At the the RPA on formation and cohesion (on r2SCAN's orbitals) level, cubic GaMnIr₂ [Fm3̄m] (remark: from α-Mn) shows a formation energy E_f at the RPA level of -0.46 eV atom⁻¹.
At the HSE06 level, tetragonal SnAl₂Te [I4̄2d] shows a calculated min. direct gap of 1.71 eV and a calculated E_g^SOC of 1.46 eV.
At the r2SCAN level, orthorhombic AlZn₂Sc₂ [Cmmm] shows a ΔH_f of -0.43 eV atom⁻¹.
According to r2SCAN, the (1 0 0) orthorhombic ReTiHf surface [Imma] has a surface energy per unit area of 2.72 J m⁻².
At the HSE06 level, cubic perovskite CdCsF₃ [Pm3̄m] shows a calculated min. direct gap of 6.71 eV and a calculated E_g^SOC of 5.41 eV.
According to r2SCAN, cubic Co₄HfMg [F4̄3m] has a theoretical density of 9.12 g cm⁻³, an E_compound − E_competing phases of 10 meV atom⁻¹, an atomisation energy per atom of 4.66 eV atom⁻¹ and a DOS at E_F of 1.20 per eV per atom.
At the r2SCAN level, monoclinic RuLa₁₆O₁₆Se₃S₈ [Cm] shows a ΔH_f of -3.06 eV atom⁻¹.
According to HSE06, as a correction to r2SCAN, the (100) surface of LiGaO2 [Pna21] has an ionisation energy calculated with HSE06 of 7.81 eV and an electron affinity χ calculated with HSE06 of 2.71 eV.
At the r2SCAN level, orthorhombic CsBe₄B₃O₉ [Pnma] shows a theoretical density of 3.17 g cm⁻³, an E_compound − E_competing phases of -5 meV atom⁻¹ and an atomisation energy per atom of 6.31 eV atom⁻¹. In experiments on it, the density is 3.176 g/cm³ (calculated from X-ray cell, X-ray diffraction).
According to r2SCAN, SmRhIn [P-62m] has a volume of 21.8 Å³/atom. When it is measured, the volume is 21.57 Å³/atom (diffraction).
According to the study of adsorption in HSE06+D4 (starting from r2SCAN+rVV10's structures), the (1 0 2̄) monoclinic CsTeSe₃ surface [P2₁/c] (remark: at this coverage) has a ΔE_ads of H (HSE06-D4) of 0.67 eV.
At the r2SCAN level, orthorhombic NbKN₂ [Pbca] shows a bulk modulus B of 55 GPa.